Computed values

hcp Ir in P63/mmc; LAK (remark: doubtful); mean magnitude of the group velocity on the Fermi surface 5.275 10⁵ m/s
ReS8W3 in Pmm2, orthorhombic, -2.4% uniaxial strain along [001]; PBE+D3(BJ); maximum first-shell S–neighbour separation r_max 2.415 Å; mean transverse normal strain 0.422 %
ZrN in P63/mmc; GGA-PBEsol (remark: doubtful); near-Fermi-level density of states (DOS, window half-width ≈ 0.2 eV) 0.410 states/eV per atom; mean magnitude of the group velocity on the Fermi surface 6.327 10⁵ m/s
Al2CoNi in P4/mmm, tetragonal, +2% biaxial strain in the (001) plane; GGA-PBEsol; net magnetic moment μ 0.12 μB/atom
orthorhombic MoO3, +3.6% shear strain between [010] and [100]; PBE0@PBE; calculated band gap 4.03 eV [experimental value: unstrained MoO3 (orthorhombic alpha-MoO3, Pnma): band gap 3.2 eV]
AgRb5Te3 in P-62m, hexagonal; GGA-PBEsol; elastic stiffness coefficient c11 20.59 GPa; elastic stiffness coefficient c12 16.92 GPa; elastic stiffness coefficient c13 0.17 GPa; elastic stiffness coefficient c33 17.29 GPa; elastic stiffness coefficient c44 -2.55 GPa
Re2S7TeV2 in P3m1, trigonal; PBE+D3(BJ); V/N 17.2 Å³/atom
Cl3P3Pb2Ti2 in P-6m2, hexagonal, at 1 GPa; GGA-PBE; V/N 20.8 Å³/atom
Hf3S8Zr in P2/m, monoclinic; GLLB-SC; calculated lowest direct band-gap energy E_dir 1.869 eV
GePd4Si3 in Pm, monoclinic, +3.6% biaxial strain in the (001) plane; WC; near-Fermi-level density of states (DOS, window half-width ≈ 0.2 eV) 0.237 states/eV per atom
SiO2 in Fd-3m, -2.4% uniaxial strain along [111]; PET-OMAD-S+D3(BJ) (machine-learned potential); V/N 16.9 Å³/atom [experimental value: unstrained SiO2 (Fd-3m): volume 15.04 Å³/atom (diffraction)]
HfZrTa3NbC6 in Cm, +2.25% uniaxial strain along [001]; optB88-vdW; near-Fermi-level density of states (DOS, window half-width ≈ 0.4 eV) 0.306 states/eV per atom
PbTiO3 in I4/mcm, at 4 GPa; BLYP; calculated band gap 1.65 eV
In3GaP4 in P-43m; PBE0@PBE; calculated band gap 2.31 eV [experimental value: In0.75Ga0.25P (P63mc): band gap 1.6 eV (nanostructure, 10 K, photoluminescence assigned to band-to-band emission)]
Ag2F5Na3 in R-3m, rhombohedral; GGA-PBEsol; conduction-band effective mass 0.64 m_e
Co5Fe8Pd3 in Cmm2, orthorhombic, -1.5% biaxial strain in the (001) plane; GGA-PBE; net magnetic moment μ 1.98 μB/atom